First-principles data

1. intermetallic Ta2FeCu in P4/mmm, lattice parameters set to Hf2FeCu values: AM05 net magnetic moment μ 0.24 μB/atom
2. In2Ga5As5Sb2 in R3m, 2 GPa: SevenNet-0 (machine-learned potential) average volume per atom 26.2 Å3/atom
3. GdSbO4 in I4_1/a: DFT-PBEsol maximum local spin moment 6.881 Bohr magnetons
4. C4N5S3 in P-1, (100) in-plane biaxial strain of +2%: rVV10 calculated electronic band gap 0.00 eV
5. rubidium cerium sulfide (RbCeS2) in R-3m: DFT-PBEsol lattice parameter along the a axis 4.163 Å, c 22.68 Å, D_calc 4.240 g/cm3, avg. NN distance r_NN 2.951 Å, distance from sulfur to the closest atom in its first coordination shell 2.829 Å, d_max from S to its first coordination shell 2.829 Å [experiment: a = 4.246, c = 22.8 Å (Guinier powder diffraction)]
6. Ba2AgCuTe2F2 in P-4m2: DFT-PBEsol directionally averaged hole effective mass (harmonic mean) 0.466 mₑ
7. C28H14Br2N4 in P-1: DFT (LDA) (remark: doubtful: the gap is so narrow that the bands may be crossed or inverted) calculated direct gap E_g,dir 0.134 eV
8. Ta7Co in Im-3m: PET-OMat-S (machine-learned potential) heat of formation 0.01 eV/atom
9. tantala in P-1, lattice parameters set to V2O5 values: r²SCAN+D3(BJ) calculated direct gap E_g,dir 3.511 eV [experiment: unstrained Ta2O5 (Amm2): band gap 4.0 eV (powder, diffuse reflectance)]
10. intermetallic Fe3Co2Ni7 in C2, (001) biaxial strain, ε_∥ = +2%, ε_⊥ = 0: mBEEF net magnetic moment μ 1.45 μB/atom
11. hafnium tin platinum telluride (HfSnPtTe6) in P3m1: DFT (LDA) (remark: doubtful: it includes the strain energy of another functional's geometry) heat of formation -0.42 eV/atom
12. CH3N3O2S in P-1, uniaxially strained by +2% along [001]: r²SCAN+D3(BJ) average volume per atom 11.1 Å3/atom [experiment: unstrained CH3N3O2S (P-1): volume 11.45 Å³/atom (120 K, diffraction)]
13. SnSi4O9 in C2, 6 GPa: DFT-PBEsol average volume per atom 10.6 Å3/atom
14. intermetallic SrMgPd2Cd in I-4m2: DFT-r2SCAN heat of formation -0.56 eV/atom
15. barium lanthanum oxide (BaLa2O2) in I4/mmm: optPBE-vdW average volume per atom 34.3 Å3/atom
16. Lu3Fe2Co6Ni in R-3m, on the lattice of Y3Fe2Co6Ni: DFT-PBEsol net magnetic moment μ 0.98 μB/atom